Ta8Al2SiGe (P422) / PET-OMat-S (machine-learned potential) / volume per atom 16.9 Å^3/atom
Ag2GeS2Se (#36) / PET-OMat-S (machine-learned potential) / volume per atom 24.2 Å^3/atom
AuLiCuPSe4 (I-4), +0.5% uniaxial strain along [001] / PET-MAD-S 1.6 (machine-learned potential) / volume per atom 22.2 Å^3/atom
cesium tellurate (#139) / SevenNet-l3i5 (machine-learned potential) (remark: doubtful: it relaxed to a cell whose proportions differ from the given one's by over 8%) / volume per atom 20.9 Å^3/atom
Li3LaBi2 (P-3m1) / SevenNet-l3i5 (machine-learned potential) / volume per atom 24.7 Å^3/atom; vs experiment: volume 24.06 Å³/atom (200 K, diffraction)
PbMg2O4 (#227) / PBEsol / volume per atom 12.0 Å^3/atom
GaIn3N2As2 (#8) / PBEsol / volume per atom 19.7 Å^3/atom
LaCo (R-3m) / optB88-vdW / volume per atom 24.5 Å^3/atom
HfAlYN2 (#12) / r2SCAN+D3(BJ) / volume per atom 13.8 Å^3/atom
MoW2 (#65) / r²SCAN / volume per atom 15.8 Å^3/atom
ZnAg2Br4 (#82) / SevenNet-l3i5 (machine-learned potential) / volume per atom 31.9 Å^3/atom
In6P3AsSb2 (#156) / PBEsol / volume per atom 28.8 Å^3/atom
GaAl3In2As4P2 (#8), 3 GPa / LDA / volume per atom 22.3 Å^3/atom
HgMg4STe4 (#160) / HSE06 / volume per atom 31.7 Å^3/atom
NiCuBa2Ge6 (#38), 4 GPa / PBEsol / volume per atom 19.1 Å^3/atom
ZrSSe (#186) / HSE06+D3(BJ) / volume per atom 22.9 Å^3/atom
Zn5CaO6 (#157) / r²SCAN / volume per atom 12.6 Å^3/atom
silver thiophosphate (#31), +1% equibiaxial strain in (001) / LDA / volume per atom 20.0 Å^3/atom; vs experiment: unstrained Ag3PS4 (Pmn21): volume 21.32 Å³/atom (diffraction)
WN2 (P-6m2), +2.4% biaxial strain in the (10-10) plane / r²SCAN / volume per atom 9.8 Å^3/atom; vs experiment: unstrained WN2 (R-3m): volume 13.18 Å³/atom (diffraction)
IrCo3La4Ge4 (#121) / r²SCAN / volume per atom 21.2 Å^3/atom
Pt2Mo (#71), -3% [010] uniaxial strain / PET-OMAD-S (machine-learned potential) / volume per atom 14.8 Å^3/atom; vs experiment: unstrained Pt2Mo (Immm): volume 15.06 Å³/atom (diffraction)
Cs2MoOF5 (I4mm), -3.6% biaxial strain in the (001) plane / HSE06 / volume per atom 21.5 Å^3/atom
TaZrN (#129) / mBEEF / volume per atom 14.2 Å^3/atom
Cu3Co2Pt (#187) / PBEsol / volume per atom 12.0 Å^3/atom
Nb5Ti (#65), 2.5 GPa / HSE03 / volume per atom 17.4 Å^3/atom
MgCd4S5 (#119) / PBEsol / volume per atom 24.3 Å^3/atom
Tl2CaCl4 (#12) / r²SCAN / volume per atom 30.1 Å^3/atom
Pt2Ta (#71), 12 GPa / MACE-MPA-0 (machine-learned potential) / volume per atom 15.6 Å^3/atom; vs experiment: Pt2Ta (Cmcm) at ambient pressure: volume 15.90 Å³/atom (diffraction)
AgCd2BaGe (#107) / PBEsol / volume per atom 24.4 Å^3/atom
Pt4Si3Ge (#6) / r²SCAN / volume per atom 15.4 Å^3/atom
B5P3AsSb (#160) / HSE06 / volume per atom 13.2 Å^3/atom
Sn4GeSi3 (#160) / GFN1-xTB (tight binding) / volume per atom 27.8 Å^3/atom